r2SCAN+rVV10 run on tin telluride Sn3Te4 [R-3m] finished: volume = 33 Å^3/atom
GGA-PBEsol run on LiBGeS4 [I-4], I-4 order with 100% unlike pairs finished: volume = 19 Å^3/atom
PET-MAD-S 1.6 (machine-learned potential) run on CaZnSeTe [R3m] finished: volume = 32 Å^3/atom
HSE run on Mg2SiS4 [P-3m1], +2% uniaxial strain along [11-20] finished: volume = 20 Å^3/atom
HSE run on HfPd7 [Fm-3m], at 3 GPa finished: volume = 15 Å^3/atom
r2SCAN+rVV10 run on tin sulfide SnS [P21/m] finished: volume = 24 Å^3/atom [lab value: SnS (Pnma): volume = 24.19 Å³/atom (diffraction)]
MS-B86bl run on Sn3SeTe2 [I4/mmm], +0.5% uniaxial strain along [001] finished: volume = 31 Å^3/atom
rev-vdW-DF2 run on zirconium sulfide ZrS3 [Cmcm], at 1.5 GPa finished: volume = 20 Å^3/atom
DFT-LDA run on cubic perovskite CsMgF3, started as Pm-3m finished: volume = 14 Å^3/atom
GGA-PBEsol run on Mn-Pd compound MnPd11 [Immm], no spin finished: volume = 14 Å^3/atom
r²SCAN run on Cd5HgSTe5 [Pmm2] finished: volume = 33 Å^3/atom
HSE run on In3AlGaPAs4 [C2], -1.5% biaxial strain in the (100) plane finished: volume = 25 Å^3/atom
MACE-MPA-0 (machine-learned potential) run on Ti-Nb-Ni compound Ti2Nb4Ni9 [C2/m] finished: volume = 13 Å^3/atom
WC run on Li-Y-Ni-Sn compound LiYNiSn [F-43m] finished: volume = 17 Å^3/atom
MACE-MPA-0 (machine-learned potential) run on Ti4AsSb2Bi [P2/m] finished: volume = 21 Å^3/atom
GGA-PBEsol run on InGaAl8As4Sb6 [Pm] finished: volume = 27 Å^3/atom